| Compound | Symmetry | System | Functional | Remark | Volume [Å^3/atom] | lab value |
|---|---|---|---|---|---|---|
| ZrHfSe2Te2 | P2/m | - | rev-vdW-DF2 | - | 28 | - |
| Mn2Co2Al7 | C2/m | - | BEEF-vdW | doubtful | 14 | - |
| Hf4Ag3AuCu16 | P-43m | under 1.5 GPa pressure | DFT (PBEsol) | - | 13 | - |
| NbNiGe | Pnma | +1% biaxial strain in the (001) plane | r2SCAN meta-GGA | - | 14 | - |
| CaZn2O3 | Immm | under 10 GPa pressure | r2SCAN meta-GGA | - | 11 | - |
| Nb6AlGa | Pm-3 | - | r2SCAN meta-GGA | - | 17 | - |
| Hf2ZrSiS8 | P-42m | - | r2SCAN meta-GGA | - | 19 | - |
| La4AuAg2In | R-3m | - | BEEF-vdW | - | 29 | - |
| Rb2LaBiS4 | P2/m | at 2 GPa | SevenNet-l3i5 (machine-learned potential) | - | 29 | - |
| BaBi2 | P21/m | - | BEEF-vdW | - | 39 | - |
| cinnabar-type mercuric oxide | - | - | DFT-LDA | - | 14 | HgO (Imm2): volume 16.13 Å³/atom (diffraction) |
| Hf2NbSnS8 | P2/m | uniaxial strain ε = +1% along [001] | HSE06+D3(BJ) | - | 21 | - |
| Fe3ZnCd2 | P4/mmm | - | DFT-LDA | - | 14 | - |
| Mg2Cd3S4Se | Imm2 | - | DFT (PBEsol) | - | 25 | - |
| Sc2OS2 | P4/nmm | +2.4% isotropic strain within the (001) plane | r2SCAN meta-GGA | - | 18 | - |
| NbMo2Se2Te4 | P3m1 | - | r²SCAN+rVV10 | - | 25 | - |
| Mg4NiPtS8 | C2/m | uniaxial strain ε = -1.6% along [100] | PET-OMAD-S (machine-learned potential) | - | 19 | - |
| Ni5LiP | P4/mmm | - | HSE06 hybrid DFT | doubtful: the cells may be in different spin or electronic states, so their differences needn't come from the stated change | 11 | - |
| ReO3-type scandium fluoride | - | uniaxial strain ε = -3% along [110] | DFT (PBEsol) | - | 16 | unstrained ScF3 (Pm-3m): volume 16.15 Å³/atom (300 K, diffraction) |
| W2TiMoS8 | P3m1 | - | rev-vdW-DF2 | - | 18 | - |
| V3Al | Cmcm | - | r2SCAN meta-GGA | - | 14 | - |
| Ga4Al4Se7S | P3m1 | +4.5% isotropic strain within the (0001) plane | r²SCAN+D3(BJ) | - | 26 | - |
| Co2AlSn | Cmcm | - | PET-OMat-S (machine-learned potential) | - | 14 | - |
| LiPtPd2 | P4/mmm | - | PET-OMat-S (machine-learned potential) | - | 15 | - |
| Pd2NiSn4 | R-3m | - | DFT (PBEsol) | - | 20 | - |
| Ba2YAuO6 | Fm-3m | - | PET-OMAD-S (machine-learned potential) | - | 14 | - |
| Ba3NiO4 | R-3c | uniaxial strain ε = +1% along [0001] | PET-OMat-S (machine-learned potential) | - | 19 | - |
| Ba2CdSeO6 | Fm-3m | - | HSE06 hybrid DFT | - | 14 | - |
| Ca6AlGaO2 | Fm-3m | - | r2SCAN meta-GGA | - | 22 | - |
| C5H8F4N2O | C2/c | - | PET-OMat-S+D3(BJ) (machine-learned potential) | - | 9 | volume 9.04 Å³/atom (93 K, diffraction) |
| Ta3V4 | I4/mmm | - | DFT (PBEsol) | - | 15 | - |
| Ru2Si | P-62m | - | TM | - | 13 | - |